DFT results

Calculations on the (100) face of PtPd (space group C2/m, monoclinic) (13.7 Å film) with PBE yield a density of states within about 0.2 eV of the Fermi level of 2.151 states/eV per atom.
With r2SCAN, we obtain for marcasite chromium diantimonide (remark: not the ground state) a magnetic moment of 1.02 μB/atom. As measured, CrSb2 (I4/mcm) has a saturation moment per atom of 0.4 μB (saturation moment).
With PBEsol, we obtain for InGaAl2P4 (space group Pm, monoclinic) an electron effective mass of 0.26 m_e.
With PBE+D3, we obtain for ordered Al0.5In0.5N (space group P4/mmm, tetragonal) a volume of 10.8 Å³/atom.
With PBE, we obtain for the (11-20) face of ordered Si0.5Ge0.5 (space group P3m1, trigonal) (6.0 Å film, hydrogen-capped) a calculated smallest direct gap of 1.523 eV.
Calculations on the (11-20) surface of GeSiCSn (space group R3m) (7.5 Å film) with PBE yield an ionization potential of 4.42 eV.
With PBEsol, we obtain for a sheet of In2AsBi (remark: doubtful) a work function of 4.11 eV.
With WC, we obtain for the (100) face of LaPd2Ge2 (space group I4/mmm, tetragonal) (8.8 Å film) a density of states within about 0.2 eV of the Fermi level of 0.643 states/eV per atom.
With PBE, we obtain for the (100) surface of HfO2 (space group P42/nmc) (3.5 Å film) a calculated smallest direct gap of 4.113 eV. In the lab, bulk HfO2 (monoclinic, P21/c) shows a smallest direct gap of 5.61 eV (powder, 300 K, diffuse reflectance).
With PBEsol, we obtain for the (100) face of KLaTiO4 (space group P4/nmm, tetragonal) (7.6 Å film) an electron affinity of 1.68 eV.
Calculations on the (11-20) surface of AuYS2 (space group P3m1) (11.0 Å film) with RPBE yield an ionization potential of 3.98 eV.
Calculations on the (11-20) face of TiNbC (space group P3m1, trigonal) (6.2 Å film) with PBE yield a calculated band gap of 0.00 eV.
With B3LYP, we obtain for a nanosheet of ZrSnS4 (space group P2/m, monoclinic) (5 layers) an ionization potential of 7.28 eV.
With PET-OMat-S (machine-learned potential), we obtain for ordered CdS0.75Te0.25 (space group Pmm2, orthorhombic) a volume of 28.4 Å³/atom.
Calculations on the point defect Bi_Te (next to 4 Cd) in MgCd2SeTe2 (space group P3m1, trigonal) (1 in 8) with LAK (remark: doubtful: the moment doesn't fit the electron count, so bands are partly filled on this k-mesh) yield a net spin moment of the cell of 0.778 μB and a largest spin moment on one atom of 0.356 μB.
With PBE, we obtain for ordered Al0.5Ga0.5N (space group P3m1, trigonal) a lattice constant a of 3.173 Å, a lattice constant c of 10.28 Å, a density of 4.624 g/cm³, a mean distance to the nearest neighbour of 1.925 Å and a shortest distance between two atoms of 1.908 Å.
With PBEsol, we obtain for strontium gallium tantalate (space group P4/mcc, tetragonal) an electron effective mass of 1.23 m_e.
With PW91, we obtain for In4Al3GaP6As2 (space group Pm, monoclinic) (remark: doubtful: it includes the strain energy of another functional's geometry) an energy of mixing from In2Ga2P3As and In2Al2P3As in the R3m structure of 0.574 meV/atom.
Calculations on a sheet of 2H-WTe2 (space group P63/mmc) (2 layers) with rev-vdW-DF2 (remark: doubtful) yield an electron effective mass of 0.46 m_e.
Calculations on the (11-20) surface of PdPtTe2 (space group R3m) (8.0 Å film) with PW91 (remark: doubtful: it includes the strain energy of another functional's geometry) yield a surface energy of 0.60 J/m2.
Calculations on a sheet of TiCrTe4 (space group C2/m) (2 layers) with rev-vdW-DF2 yield a magnetic moment of 0.42 μB/atom.
Calculations on a nanosheet of ordered W0.5Mo0.5Se2 (space group Pmmn, orthorhombic) (1 layer) with revPBE yield an ionization potential of 5.07 eV.
Calculations on barium chloride (space group Pnma, orthorhombic) with r2SCAN yield a volume of 29.6 Å³/atom. Measurements on it find a volume of 29.24 Å³/atom (diffraction).
Calculations on Ge substituting for Ga (site 2 of 3) in Y2CuGa8 (space group Cmmm) (1 in 24) with r2SCAN yield a lattice constant a of 6.066 Å, a lattice constant b of 6.096 Å, a lattice constant c of 10.91 Å, a mean distance from the doped site to its 12 nearest neighbours of 3.039 Å and a change in volume per atom of 0.241 %.